Calculated properties

Crystal & Symmetry & Case & Theory & Remark & Result & experimental value \\
\hline
Cs4VS5 & C2/m & - & HSE06 & - & theoretical least direct gap 2.26 eV; theoretical band gap with spin-orbit coupling 2.22 eV & - \\
triclinic FePO₄ & P-1 & - & r2SCANh & - & net magnetic moment 0.00 μB per atom & - \\
CrAg & P4/nmm & - & r²SCAN & - & largest atomic moment 3.08 μB; magnetisation 0.00 T; size of the spin polarisation at Fermi level 0.00 % & - \\
cubic Sn₇Cd₂ & P-43m & - & r2SCAN+rVV10 & - & density 5.99 g/cm³; energy above competing phases 117 meV/atom; cohesive energy 2.87 eV/atom; states at Fermi level 0.23 per eV per atom & - \\
rhombohedral ZrMnPbO₅ & R3 & - & r2SCAN+U+rVV10 & the magnetic order is undecided & largest atomic moment 2.64 μB; magnetisation 0.36 T; lead of parallel spins over the best other order 0.0 meV per magnetic atom & - \\
tetragonal BiMn₂Sb & P4mm & - & r²SCAN & - & magnetisation μ0M in r2SCAN 0.00 T & - \\
MgGeO₃ perovskite & Pnma & - & r²SCAN & - & formation energy -2.17 eV per atom & MgGeO3 (phase not stated): formation enthalpy = -1208.3 kJ/mol, or -2.5046 eV/atom (298 K) \\
orthorhombic TiMnCdO₄ & Pnma & - & a learned potential, on a structure that the potential relaxed and DFT didn't & - & volume by a learned potential, on a structure that it relaxed and DFT didn't 13.11 Å³ per atom; formation energy by a learned potential, on a structure that it relaxed and DFT didn't -2.334 eV per atom; energy above rivals by a learned potential, on a structure that it relaxed and DFT didn't 76 meV per atom & - \\
Ag4NiTe4 & Pca21 & - & r2SCAN+rVV10 & - & formation energy -0.09 eV per atom & - \\
hexagonal MnSrO₃ & P6₃/mmc & - & r2SCAN+U & - & density 5.61 g/cm³; energy above competing phases 16 meV/atom & - \\
Sc2MoO5 & P-1 & - & r²SCAN & - & volume 11.6 Å³ per atom & - \\
CoInIrS4 & Cm & - & r2SCAN+rVV10 & - & largest atomic moment 2.25 μB; magnetisation 0.09 T; lead of parallel spins over the best other order -34 meV per magnetic atom & - \\
Al2Ge2O7 & C2/c & (11-2) surface & r²SCAN & - & surface energy 1.41 J/m² & - \\
ScIr2 & P63/mmc & - & r²SCAN & - & net magnetic moment 0.00 μB per atom & - \\
Ba3IrO5 & I4/mmm & - & r²SCAN & - & largest atomic moment 1.17 μB; magnetisation 0.00 T; lead of parallel spins over the best other order -12 meV per magnetic atom & - \\
orthorhombic Nb₃YO₆ & Immm & - & HSE06 & - & theoretical least direct gap 0.72 eV & - \\
hexagonal LiI & P6₃/mmc & - & r²SCAN & - & formation energy -1.36 eV per atom & LiI (Fm-3m): formation enthalpy = -270.41 kJ/mol (298.15 K) \\
rhombohedral MoIn₃O₆ & R3 & - & HSEsol & - & volume 12.2 Å³ per atom & - \\
tetragonal V₃Al₂GaO₁₂ & I-4 & - & HSE06 & - & net magnetic moment 0.00 μB per atom & - \\
orthorhombic SnCa₂S₄ & Cmmm & - & the RPA on formation and cohesion (on r2SCAN's orbitals) & from white Sn & formation energy by the RPA -1.60 eV per atom & - \\
TaMo2C2 & P-3m1 & - & r²SCAN & - & density 11.11 g/cm³; energy above competing phases 4 meV/atom; cohesive energy 7.24 eV/atom; states at Fermi level 0.23 per eV per atom & - \\
rhombohedral Ta₃TiN₆ & R3 & - & r²SCAN & - & density 9.94 g/cm³; energy above competing phases 133 meV/atom; cohesive energy 7.00 eV/atom; states at Fermi level 0.38 per eV per atom & - \\
orthorhombic NbCr₂O₆ & Pbcn & - & r2SCAN+U & - & formation energy -2.51 eV per atom & - \\
tetragonal Cu₂Y₂O₅ & I4₁/amd & - & HSE06 & - & formation energy -2.12 eV per atom & Cu2Y2O5 (Pna21): formation enthalpy = -2210 kJ/mol (powder, 298.15 K) \\